{"formula": "Hg3ZnS2Te2", "sg": "Pmm2", "xc": "r²SCAN", "crystal density [g/cc]": 7.127, "average distance from each atom to its closest neighbor [Å]": 2.610, "lattice parameter a [Å]": 4.307, "lattice parameter b [Å]": 4.368, "mean bond length between the Hg site and its 4 nearest neighbours [Å]": 2.700}
{"formula": "cubic CuMgPt6", "sg": "Fm-3m", "xc": "GGA-PBEsol", "volume [Å³/atom]": 14.6}
{"formula": "trigonal CdSe", "sg": "P3121", "xc": "rSCAN", "volume [Å³/atom]": 25.4, "observed": "CdSe (P63mc): volume = 28.05 Å³/atom (diffraction)"}
{"formula": "Ir4Bi4Se3S", "sg": "R3", "xc": "GGA-PBEsol", "lowest optical phonon frequency at Γ (imaginary shown as negative) [1/cm]": 78.30}
{"formula": "In2NP", "sg": "Pmn21", "xc": "GGA-PBEsol", "remark": "without LO-TO splitting", "highest Γ-point phonon frequency [1/cm]": 500}
{"formula": "trigonal AlGaN3Sc", "sg": "P3m1", "case": "under uniaxial strain of -0.5% in the [1-100] direction", "xc": "OFR2", "volume [Å³/atom]": 9.7}
{"formula": "cubic GaGeRu", "sg": "F-43m", "xc": "HISS", "volume [Å³/atom]": 16.3}
{"formula": "tetragonal CGe3Si2", "sg": "I-4m2", "case": "under biaxial strain of +1% in the (001) plane", "xc": "r²SCAN", "electronic density of states near the Fermi level (within about 0.2 eV) [states/eV per atom]": 0.023, "energy relative to the unstrained structure [meV atom⁻¹]": 2.048, "avg. in-plane stress (+ = tension) [GPa]": 1.869}
{"formula": "YGa3", "sg": "Pm-3m", "xc": "r²SCAN", "electronic density of states near the Fermi level (within about 0.2 eV) [states/eV per atom]": 0.389, "Fermi-surface average of vF [10⁵ m/s]": 7.994, "Voigt–Reuss–Hill shear modulus [GPa]": 41.96, "Young's modulus (Voigt–Reuss–Hill average) [GPa]": 105.7, "elastic stiffness coefficient c11 [GPa]": 131.6, "elastic stiffness coefficient c12 [GPa]": 44.22}
{"formula": "Ni3Sn", "sg": "P63/mmc", "xc": "SOGGA", "volume [Å³/atom]": 12.3, "observed": "volume = 12.89 Å³/atom (diffraction)"}
{"formula": "trigonal Ag2AuSn", "sg": "P3m1", "xc": "HSE", "electronic density of states near the Fermi level (within about 0.2 eV) [states/eV per atom]": 0.295, "Fermi-surface average of vF [10⁵ m/s]": 10.62}
{"formula": "rhombohedral LiPSn", "sg": "R-3m", "xc": "r²SCAN+D3(BJ)", "electronic density of states near the Fermi level (within about 0.2 eV) [states/eV per atom]": 0.071}
{"formula": "cubic Fe4MoSc", "sg": "F-43m", "xc": "r²SCAN", "remark": "doubtful", "ΔHf [eV/atom]": 0.06}
{"formula": "rhombohedral NW2", "sg": "R-3m", "case": "P = 8 GPa", "xc": "HSE", "remark": "without LO-TO splitting", "highest Γ-point phonon frequency [1/cm]": 692}
{"formula": "hexagonal Cu2Pt", "sg": "P-62m", "xc": "DFT-LDA", "theoretical VBM–CBM gap [eV]": 0.00}
{"formula": "tetragonal Ag2BiGaS4", "sg": "I-4", "xc": "HSE", "volume [Å³/atom]": 25.0}
{"formula": "tetragonal CdLa2O2", "sg": "I4/mmm", "xc": "PET-OMat-S (machine-learned potential)", "volume [Å³/atom]": 23.1}
{"formula": "tetragonal Cl", "sg": "I4/m", "xc": "r²SCAN+rVV10", "volume [Å³/atom]": 29.4, "observed": "Cl (Cmce): volume = 27.53 Å³/atom (22 K, diffraction)"}
{"formula": "monoclinic In2O7Ti2", "sg": "C2/m", "case": "under biaxial strain of -2% in the (001) plane", "xc": "optB88-vdW", "theoretical VBM–CBM gap [eV]": 3.04}
{"formula": "PdCu3", "sg": "I4/mmm", "xc": "r²SCAN+rVV10", "electronic density of states near the Fermi level (within about 0.2 eV) [states/eV per atom]": 0.313, "Fermi-surface average of vF [10⁵ m/s]": 8.350}
{"formula": "tetragonal AgO2Pb", "sg": "P4/mmm", "xc": "MACE-MPA-0 (machine-learned potential)", "bulk modulus K [GPa]": 78}
{"formula": "tetragonal SnV", "sg": "I4/mmm", "xc": "GGA-PBEsol", "ρ0λ within the basal plane [10⁻¹⁶ Ω m²]": 10.44, "ρλ along the c-axis [10⁻¹⁶ Ω m²]": 56.61}
{"formula": "Sn2ZrS3Se3", "sg": "P3m1", "case": "at 2 GPa", "xc": "PET-OMAD-S+D3(BJ) (machine-learned potential)", "lowest optical phonon frequency at Γ (imaginary shown as negative) [1/cm]": 33.62}
{"formula": "tetragonal Al2N5Sb3", "sg": "I-4m2", "case": "at the lattice parameters of In3Al2N5", "xc": "r²SCAN", "theoretical VBM–CBM gap [eV]": 0.00}
{"formula": "tetragonal AlHf2Ni2Sb", "sg": "I-42d", "xc": "PBEsol+DMFT", "maximum long-time d-shell magnetic moment in the paramagnetic phase [μ_B]": 0.001, "highest instantaneous on-site magnetic moment of the d electrons [μ_B]": 1.008}
{"formula": "monoclinic Br4Cl2CsLiTe", "sg": "C2", "xc": "r²SCAN", "volume [Å³/atom]": 37.1}
{"formula": "InVO4", "sg": "Cmcm", "case": "+0.75% shear strain between [010] and [001]", "xc": "GGA-PBEsol", "energy relative to the unstrained structure [meV atom⁻¹]": 0.106, "tangential stress [GPa]": 0.333}
{"formula": "monoclinic Au2Ba4O6S2Sr", "sg": "C2/m", "xc": "DFT-LDA", "remark": "doubtful: it includes the strain energy of another functional's geometry", "ΔHf [eV/atom]": -2.00}
{"formula": "orthorhombic Ag2Se3Si", "sg": "Cmc21", "xc": "BLYP", "electron effective mass m* [mₑ]": 0.11}
{"formula": "orthorhombic BCZr2", "sg": "Amm2", "xc": "PET-MAD-S 1.6 (machine-learned potential)", "volume [Å³/atom]": 12.6}
{"formula": "monoclinic Ga2In2SSe2Te", "sg": "Cm", "xc": "r²SCAN+D3(BJ)", "avg. distance from In to its 4 NNs [Å]": 2.647, "avg. distance from Ga to its 4 NNs [Å]": 2.520}
{"formula": "trigonal AgAlSe2", "sg": "P3m1", "xc": "MACE-MPA-0+D3(BJ) (machine-learned potential)", "ΔHf [eV/atom]": -0.55}